Calculated properties

DFT-r2SCAN run on Mg2NF in P-3m1 finished: E_form = -1.78 eV atom⁻¹
DFT-PBEsol run on Ruddlesden-Popper O4Sr2Ti finished: crystallographic density Dx = 5.093 g/cm3, average distance from each atom to its closest neighbor = 2.096 Å, a = 3.872 Å, length of lattice vector c = 12.49 Å, mean bond length between the Ti site and its 6 nearest neighbours = 1.951 Å [experiment: density 4.7 g/cm³, a = 3.88, c = 12.6 Å (K2NiF4 type, X-ray diffraction)]
PBE0 run on Ga6Te3Se2S, sheet, +3% uniaxial strain along a shortest lattice vector (remark: doubtful) finished: CBM depth below vacuum = 4.03 eV
AM05 run on Cu2S2Sr in No. 139 finished: θD from elastic constants = 317.9 K
rev-vdW-DF2 run on BPS4 in No. 23, ε_biax = +1.2% in the (001) plane finished: calculated band gap = 1.79 eV [experiment: unstrained BPS4 (alloy, Ibam): band gap 3.3 eV (UV-vis-NIR spectroscopy)]
DFT-PBE run on cubic HfO2 in No. 225 finished: E_form = -3.40 eV atom⁻¹ [experiment: HfO2 (phase not stated): formation enthalpy -1113.5 kJ/mol, or -3.8469 eV/atom (298 K)]
DFT-PBEsol run on ordered PtNiGe0.5Si1.5 in No. 6, uniaxially strained by -2% along [100] finished: average DOS within approximately ±0.2 eV of the Fermi level = 0.259 states/eV per atom, energy difference ΔE with respect to the unstrained lattice = 4.015 meV per atom, applied uniaxial stress (σ > 0 for tension) = -4.447 GPa
WC run on O5PV in No. 15 finished: V/N = 11.3 Å³ per atom [experiment: O5PV (Pnma): volume 11.87 Å³/atom (diffraction)]
PET-OMat-S (machine-learned potential) run on Sr3MgPtO6 in R-3c, -2.4% uniaxial strain along [1-100] finished: V/N = 13.8 Å³ per atom [experiment: unstrained Sr3MgPtO6 (R-3c): volume 13.56 Å³/atom (293 K, diffraction)]
DFT-PBEsol run on BiNbO6Sn2 in No. 38 finished: min. optical phonon freq. at Γ (imag. as negative) = 55.87 1/cm, mean electronic dielectric constant ε∞ = 6.059, long-wavelength refractive index n∞ averaged over polarisation directions = 2.462
SevenNet-0 (machine-learned potential) run on K2Li2OI2 in I4/mmm (remark: without LO-TO splitting) finished: highest-frequency Γ mode without LO–TO splitting = 699 1/cm
DFT-PBE run on Co4SrZn2 in No. 140 finished: magnetic moment per atom = 0.76 μB/atom